Simulation summary

## Y5Ni2Te in Fmmm, neutral O interstitial, 32-atom cell, from the pure elements
DFT-PBEsol results
remark: doubtful: it relaxed to a cell whose proportions differ from the given one's by over 8%
E_f: -5.0 eV

## Cs2PoAt6 in Fm-3m, (111) surface, 6.9 Å film
optB88-vdW results
ionization energy: 5.7 eV

## intermetallic Ti2Ru3IrAl2 in P4/mmm
DFT (LDA) results
DOS within ~0.4 eV of EF: 0.360 states/eV per atom

## scandium niobium carbide (Sc2Nb3C4) in C2/m
r²SCAN+SOC results
DOS within ~0.4 eV of EF: 0.324 states/eV per atom

## ordered In1.5Ga0.5AlN2P in C2
DFT-r2SCAN results
avg. distance from Ga to its 4 NNs: 2.157 Å
avg. distance from In to its 4 NNs: 2.233 Å

## lanthanum tantalate (101) in I4_1/a, 14.6 Å thin film
DFT-HSE06 results
remark: doubtful: it includes the strain energy of another functional's geometry
surface energy σ: 1.0 J/m^2

## zinc-blende boron arsenide, Bi substituting for As, substituted fraction x = 1/27
DFT-HSE06 results
remark: doubtful: it includes the strain energy of another functional's geometry
energy of substitution: 2.7 eV

## quicklime in P6_3/mmc
MACE-MPA-0 (machine-learned potential) results
V/N: 17 Å3/atom
observed: CaO (Fm-3m): volume = 13.95 Å³/atom (298 K, diffraction)